DFT results

With PBEsol, we obtain for Nb2Cu (P63/mmc) (under 10 GPa) an atomic volume of 14.8 Å3/atom. With HISS, we obtain for Ni7Ge (P-6m2) (+2.4% isotropic strain within the (0001) plane) (remark: doubtful: the cell isn't fully relaxed) an atomic volume of 12.5 Å3/atom. Calculations on LiPt4Ni2Pd2 (Imm2) with r2SCAN yield an atomic volume of 13.9 Å3/atom. Calculations on TaNi3 (Pmmn) with PBEsol yield an atomic volume of 11.9 Å3/atom. In experiments on it, the volume is 12.22 Å³/atom (diffraction). Calculations on Ir7In (Fm-3m) with HSE06 yield an atomic volume of 14.5 Å3/atom. Calculations on Cr5Ru3 (Cmmm) with PBEsol yield an atomic volume of 12.3 Å3/atom. With r2SCAN, we obtain for ZrNb2Ti3Ge2Si (Amm2) an atomic volume of 16.8 Å3/atom. With SevenNet-0 (machine-learned potential), we obtain for FeRuZn6 (Cmcm) an atomic volume of 13.7 Å3/atom. Calculations on zinc sulfide (ZnS) (P63mc) (+1% isotropic strain within the (0001) plane) with PBEsol yield an atomic volume of 19.5 Å3/atom. Experimentally, unstrained ZnS (10-layer polytype, P63mc) has a volume of 19.76 Å³/atom (diffraction). With HSE06, we obtain for RbAgCu2H4 (F-43m) an atomic volume of 13.4 Å3/atom. With PET-OMAD-S (machine-learned potential), we obtain for Sr2AlNbO6 (Fm-3m) (+2.4% uniaxial strain along [111]) an atomic volume of 11.9 Å3/atom. With r2SCAN, we obtain for TiMnO3 (R3c) (-1.6% isotropic strain within the (0001) plane) an atomic volume of 10.5 Å3/atom. Experimentally, unstrained TiMnO3 (R-3) has a volume of 10.89 Å³/atom (diffraction). Calculations on Ta2WAl (P4/mmm) with r2SCAN yield an atomic volume of 16.8 Å3/atom. Calculations on SrBa3Au4 (P3m1) with MS-PBEl yield an atomic volume of 40.6 Å3/atom. With vdW-DF-cx, we obtain for molybdenum diphosphide (MoP2) (Pa-3) an atomic volume of 17.6 Å3/atom. Calculations on TaMnPd6 (P-6m2) with PBEsol yield an atomic volume of 14.6 Å3/atom.